Q: What does DFT (LDA) give for GaNH2 (P3m1)?
A: The average volume per atom is 10.0 A^3/atom.

Task: estimate the TM result for Ba2ZrNbO6 (Fm-3m).
Answer: average volume per atom 14.3 A^3/atom

Q: What does MACE-MPA-0 (machine-learned potential) give for RbSnP (R3m)?
A: The average volume per atom is 31.0 A^3/atom.

Q: What does PET-MAD-S 1.6 (machine-learned potential) give for KBrF2 (R-3m)?
A: The average volume per atom is 24.1 A^3/atom.

Task: estimate the DFT (r2SCAN) result for GePbN2O (Cm).
Answer: average volume per atom 16.8 A^3/atom

Task: estimate the hybrid DFT (HSE06) result for Rb2KWS4 (I-42m).
Answer: average volume per atom 31.7 A^3/atom

Experimentally, AlPS4 (P222) has a volume of 23.99 Å³/atom (diffraction).
Task: estimate the PET-OMat-S (machine-learned potential) result for aluminium thiophosphate (I-4).
Answer: average volume per atom 23.7 A^3/atom

Q: What does hybrid DFT (HSE06) give for Mo8SiGe3 (P422)?
A: The average volume per atom is 14.9 A^3/atom.